Calculated properties

According to PET-OMat-S (machine-learned potential), NaAlSnTeSe<sub>3</sub> (P1, triclinic) (at 4 GPa) has a volume of 27.2 Å3/atom. According to r2SCAN, ordered Sr<sub>0.75</sub>Ca<sub>0.25</sub>Se (Cmmm, orthorhombic) has a volume of 29.7 Å3/atom. At the rev-vdW-DF2 level, r-BN (R3m) (+0.75% biaxial strain in the (0001) plane) shows a volume of 9.0 Å3/atom. As measured, unstrained BN (F-43m) has a volume of 5.91 Å³/atom (diffraction). According to HSE06, PbZn<sub>3</sub>Te<sub>4</sub> (lead zinc telluride) (P-43m, cubic) has a volume of 33.4 Å3/atom.